DFT results

Compound & Space group & System & expt. & Functional & Remark & CBM effective mass [m_0] \\
\hline
NbOCl3 & P42/mnm & - & - & rev-vdW-DF2 & - & 1.11 \\
B4 MgSe & - & applied [0001]–[11-20] shear of +1.8% & - & DFT (LDA) & - & 0.18 \\
tetragonal Ca4PSbO & I4mm, tetragonal & - & - & DFT-PBEsol & - & 0.24 \\
orthorhombic ordered Ba0.5Sr0.5ZrO3 & Amm2, orthorhombic & - & - & DFT-PBEsol & - & 0.51 \\
orthorhombic Na2GeO3 & Cmc21, orthorhombic & (001) in-plane biaxial strain of +0.75% & - & r2SCAN+D3(BJ) & - & 0.43 \\
monoclinic BeCd2ZnSe4 & Pm, monoclinic & (100) in-plane biaxial strain of +1.5% & - & DFT-PBE & - & 0.11 \\
orthorhombic LuAlO3 & Imma, orthorhombic & applied [100]–[010] shear of +3% & - & DFT (r2SCAN) & - & 0.72 \\
Ba2HfZrO6 & Fm-3m & -0.5% biaxial strain in the (001) plane & - & DFT-PBEsol & - & 0.46 \\
anatase TiO2 & I41/amd, tetragonal & - & electron mass 1 m_e (anatase, smallest effective mass, slightly oxygen-deficient) & RPBE & - & 0.62 \\
orthorhombic ordered AlP0.25As0.75 & Pmm2, orthorhombic & (001) in-plane biaxial strain of +2.25% & - & DFT (r2SCAN) & - & 0.34 \\
wurtzite GaN & P63mc & +1% biaxial strain in the (0001) plane & unstrained GaN (wurtzite, P63mc): electron mass 0.2 m_e & DFT-PBEsol & - & 0.15 \\
β-TaNO & - & +2% axial strain in the [100] direction & - & DFT-PBE & - & 1.04 \\
KLaHfTiO6 & F-43m & at 6 GPa & - & DFT (r2SCAN) & doubtful & 0.64 \\
cubic Zn3P2 & Ia-3, cubic & - & - & DFT-PBEsol & doubtful: the gap is so narrow that the bands may be inverted & 0.25 \\
orthorhombic ordered Mo0.75W0.25S2 & Pmm2, orthorhombic & (010) in-plane biaxial strain of +0.8% & - & GFN1-xTB (tight binding) & doubtful: it relaxed to a cell whose proportions differ from the given one's by over 8% & 0.81 \\
monoclinic ordered ZnS0.25Se0.25Te0.5 & Pm, monoclinic & - & - & revPBE+D3(BJ) & - & 0.12 \\
monoclinic ordered Hf0.5Zr0.5S2 & P2/m, monoclinic & (100) in-plane biaxial strain of +2%, no out-of-plane cell relaxation & - & DFT-PBE & doubtful & 0.66 \\
K3Ta2NbO9 & P4/mmm & +4.5% shear strain between [100] and [001] & - & DFT-PBE & - & 0.39 \\
rhombohedral Sb3AsSe3 & R3m, rhombohedral & -2.4% axial strain in the [1-100] direction & - & PBE+D3 & doubtful & 1.23 \\
RbLuAsI & R3m & at 4 GPa & - & revPBE & - & 0.74 \\
8H-ZnS & - & - & ZnS (phase not stated): electron mass 0.27 m_e (300 K, zincblende and wurtzite not distinguished) & DFT-PBEsol & - & 0.17 \\
hexagonal Mg2Pd3O8 & P63mc, hexagonal & - & - & DFT-PBEsol & doubtful: the k-points may have missed a band edge, or a crossing of bands & 1.35 \\
trigonal CsRbSnF6 & P3m1, trigonal & (10-10) in-plane biaxial strain of -1% & - & GLLB-SC & - & 0.88 \\
rock-salt CsF & - & - & - & PBE+D3 & - & 0.42 \\